* B1 CNb: r2SCAN+D3 (remark: the same as its TO mode, since it is a metal in this method) wavenumber of the LO mode at the zone centre 522 cm^-1
* AlB2-type B2Mg [P6/mmm]: rev-vdW-DF2 K0 149 GPa; vs observed: bulk modulus 151 GPa
* ilmenite-type CoO3Ti: BLYP (remark: without LO-TO splitting) highest optical phonon frequency at Γ 628 cm^-1; vs observed: highest zone-centre phonon 695 cm⁻¹ (powder, Raman spectroscopy)
* spinel LiTi2O4 [Fd-3m]: r2SCAN+D3 length of lattice vector a 8.351 angstrom; vs observed: a = 8.403 Å (normal spinel, powder x-ray diffraction)
* TlPbI3 (thallium lead iodide) [Cmcm], using the r2SCAN-rVV10 relaxed structure: GLLB-SC calculated Eg 3.52 eV; vs observed: band gap 2.17 eV (single crystal, UV-vis-IR absorption spectroscopy)
* perovskite CoF3K [Pm-3m]: HSEsol formation energy per atom -2.70 eV atom⁻¹
* AlC3Ta4 MAX phase: r2SCAN+D4 K0 251 GPa; vs observed: bulk modulus 260 GPa
* rock-salt BaTe [Fm-3m], on the r2SCAN+rVV10 structure: G0W0 from PBE calculated Eg 2.85 eV
* Eu2O6S [C2/c]: HSEsol m_spin(Eu) 5.88 μB, m_spin(O) 0.05 μB
* AlB2-type B2Ti [P6/mmm]: r2SCAN+D3 single-crystal elastic constant C33 478 GPa, single-crystal elastic constant C44 278 GPa, single-crystal elastic constant C66 314 GPa; vs observed: C33 440 GPa (single crystal), C44 260 GPa (single crystal, dynamic resonance), C66 302.7 GPa (resonant ultrasound spectroscopy)
* F4OW [P-1]: revPBE (remark: it relaxed far from the starting structure) V/N 28.3 Å³/atom; vs observed: F4OW (C2/m): volume 14.86 Å³/atom (diffraction)
* NaSi3BO8 [P-1]: vdW-DF3-opt2 single-crystal elastic constant C33 117 GPa, single-crystal elastic constant C44 56.3 GPa, single-crystal elastic constant C66 37.3 GPa
* Bi2Cl3Cs3I6 [P-3m1]: DFT (PBE) calculated Eg 2.10 eV; vs observed: band gap 2.07 eV
* pyrite-type SiAs2 [Pa-3]: r2SCANh formation energy per atom 0.04 eV atom⁻¹; vs observed: SiAs2 (Pbam): formation enthalpy -0.03835 eV/atom (298 K, direct synthesis drop calorimetry)
* Ag8GeS6 [Pna21], on the r2SCAN structure: G0W0 from r2SCAN calculated Eg 1.50 eV; vs observed: band gap 1.39 eV (single crystal, photocurrent quantum yield spectra)
* S4Sc2Zn thiospinel: SCAN length of lattice vector a 10.470 angstrom; vs observed: a = 10.483 Å (spinel)
* SrIn2As2 (strontium indium arsenide) [P63/mmc]: r2SCAN+rVV10 single-crystal elastic constant C33 97.7 GPa, single-crystal elastic constant C44 31.0 GPa, single-crystal elastic constant C66 35.0 GPa
* YCd4O(BO3)3 [Cm]: HSE06+D3 calculated Eg 3.83 eV
* GeTe4Zr [Cmc21]: DFT (PBEsol) formation energy per atom -0.52 eV atom⁻¹
* D024 HfPd3 [P63/mmc]: OFR2 V/N 15.5 Å³/atom; vs observed: volume 15.57 Å³/atom (diffraction)
* Ba2GdInSe5 [Cmc21]: DFT (PBE) calculated direct band gap 1.13 eV; vs observed: band gap 2.24 eV (diffuse reflectance)
* GdScO3 (gadolinium scandium oxide) [Pnma]: AM05 m_spin(Gd) 6.78 μB
* pyrite-type PtSb2: rVV10 length of lattice vector a 6.639 angstrom; vs observed: a = 6.428 Å
* B3 MgS: PBE0 calculated direct band gap 5.21 eV
* intermetallic CeIr2 [Fd-3m]: vdW-DF3-opt2 length of lattice vector a 7.578 angstrom; vs observed: a = 7.571 Å (C15 Cu2Mg type)
* rock-salt CoO [Fm-3m]: r2SCANh calculated direct band gap 3.22 eV
* BaFeF4 (barium iron fluoride) [Cmc21]: B3LYP formation energy per atom -3.44 eV atom⁻¹
* intermetallic Fe2CoGa [F-43m], using the r²SCAN-relaxed structure: RPA atomisation energy per atom 4.05 eV atom⁻¹
* EuGa2Se4 (europium gallium selenide) [Fddd]: DFT-LDA magnetic moment per atom 0.00 μB per atom
* mullite-type BiMn2O5: HSE06 hybrid DFT calculated direct band gap 2.92 eV; vs observed: band gap 1.2 eV (approximate value)
* perovskite MnO3Tb: DFT (PBE) (remark: the highest polar mode's) νTO(Γ) 551 cm^-1
* chalcopyrite ZnSiP2 [I-42d]: BEEF-vdW formation energy per atom -0.34 eV atom⁻¹; vs observed: formation enthalpy -123.9 kJ/mol